tetragonal ZnBe3Po4 (space group I-42m) by r²SCAN -> calculated density 7.20 g/cm³, energy relative to competing phases 9 meV/atom, cohesive energy per atom 2.86 eV/atom
Ti2MnBe (space group Fm-3m) by r²SCAN -> phonon-limited resistivity at 300 K along the most conductive direction (r2SCAN) 27.56 μΩ·cm
orthorhombic Sn2LaKO6 (space group Pmn21) by r2SCAN, averaged at 300 K -> mean hole effective mass m_h* 3.11 m_e
CeOsSi (space group I41md) by GGA-PBE -> volume 20.6 Å³ per atom; vs measured: CeOsSi (P4/nmm): volume 20.02 Å³/atom (diffraction)
rock-salt LaS (space group Fm-3m) by r2SCAN+rVV10, Reuss's bound at 300 K -> r2SCAN-calculated K_Reuss at 300 K 83.8 GPa; vs measured: bulk modulus 83 GPa (fcc)
monoclinic InCsTe2 (space group C2/c) by HSE -> theoretical band-gap energy 2.31 eV; vs measured: InCsTe2 (I4/mcm): band gap 2.16 eV
rhombohedral GaGe2Te (space group R3m) by r2SCAN+D4 -> net magnetization 0.00 μB per atom
LiLaF4 (space group I41/a) by r²SCAN -> calculated density 4.48 g/cm³, energy relative to competing phases 43 meV/atom, cohesive energy per atom 5.52 eV/atom
cubic PtGe2 (space group Fm-3m) by GGA-PBEsol -> Allen–Dynes logarithmic average frequency 8.6 meV, λ_L (clean limit) 42 nm, intrinsic coherence length ξ_0 269 nm, relative width of the superconducting gap distribution on the Fermi surface 26 %, λ × mean-squared phonon energy 117 meV²
tetragonal Hf4CN3 (space group I4/mmm) by GGA-PBEsol -> formation energy per atom -1.70 eV/atom
orthorhombic Pa3LiS8 (space group Amm2) by r2SCAN+rVV10 -> formation energy per atom -1.65 eV/atom
triclinic HgSeO2F (space group P-1) by r2SCAN+rVV10 -> volume 18.9 Å³ per atom
orthorhombic GaSCl (space group Pnma) by r2SCAN+rVV10 -> highest Γ-point phonon frequency without LO–TO splitting 450 cm⁻¹, Raman shift of the most intense peak 335 cm⁻¹, Raman efficiency of the most intense line above 50 cm⁻¹ 556.1 10⁻⁹ per cm and steradian, differential Raman cross-section per unit volume summed over all non-LO lines above 50 cm⁻¹ 1209.1 10⁻⁹ per cm and steradian, area of the strongest Raman peak normalized to the total area above 50 cm⁻¹ (LO phonons omitted) 46 %
BaGaSnH (space group P3m1) by HSE -> theoretical direct gap E_g^dir 0.82 eV, calculated density 5.62 g/cm³, energy relative to competing phases -21 meV/atom
antiperovskite Pt3SrP by r²SCAN -> root-mean-square band velocity at E_F 4.62 10⁵ m/s, plasma frequency anisotropy ω_p,mid/ω_p,min 1.0
CsSbCl6 (space group R-3) by r2SCAN+rVV10, averaged at 300 K -> mean hole effective mass m_h* 6.50 m_e
tetragonal Bi2AgY (space group P4/nmm) by isotropic Eliashberg theory in PBEsol -> T_c (isotropic Migdal–Eliashberg) 0.0 K
trigonal InPb2I5 (space group P3m1) by HSE -> theoretical direct gap E_g^dir 1.63 eV
cubic CdLi (space group Pm-3m) by PBEsol with the coupling to phonons -> Sommerfeld constant γ 2.15 mJ/(mol K²)
KGeSiH (space group P3m1) by G0W0 from r2SCAN (with r2SCAN's spin-orbit coupling added) -> theoretical direct QP gap (G₀W₀+SOC) 1.91 eV, theoretical direct QP gap minus fundamental QP gap (G_0W_0, SOC included) 0.06 eV
BeP2O4F4 (space group C2/c) by HSE -> theoretical band-gap energy 8.32 eV
rhombohedral Ta4Rb3CsO12 (space group R3m) by r²SCAN (remark: with a line 85% as strong at 238 cm⁻¹) -> frequency of the most intense Raman mode in the 120–400 cm⁻¹ range 270 cm⁻¹
double perovskite BiKCs2F6 by r2SCAN+rVV10 -> volume 21.5 Å³ per atom; vs measured: volume 21.83 Å³/atom (diffraction)
FrLaO2 (space group P63/mmc) by HSE06, of the electrons alone, at long wavelengths -> birefringence Δn 0.068, refractive index n 1.961
orthorhombic SiSe2 by HSE -> theoretical band-gap energy 2.69 eV; vs measured: SiSe2 (phase not stated): band gap 2.4 eV
spinel CdY2S4 (space group Fd-3m) by HSE -> theoretical direct gap E_g^dir 2.10 eV
Cs2Mg4In2P3 (space group I4/mmm) by r2SCAN+rVV10 -> energy relative to competing phases 66 meV/atom, N(E_F) 0.25 per eV per atom
AlNaSi2O6 jadeite by r²SCAN -> net magnetization 0.00 μB per atom
tetragonal Al2NaGe (space group I4/mmm) by r²SCAN -> plasma frequency anisotropy ω_p,mid/ω_p,min 11.2
trigonal Nb6Sr3Si4O26 (space group P31m) by r²SCAN -> calculated density 4.23 g/cm³, energy relative to competing phases 17 meV/atom, cohesive energy per atom 6.58 eV/atom
tetragonal MgNH (space group P4/nmm) by HSE -> theoretical band-gap energy 3.21 eV
orthorhombic PdBaS2 (space group Cmcm) by r2SCAN+rVV10 (remark: without LO-TO splitting) -> top zone-centre optical mode 341 cm⁻¹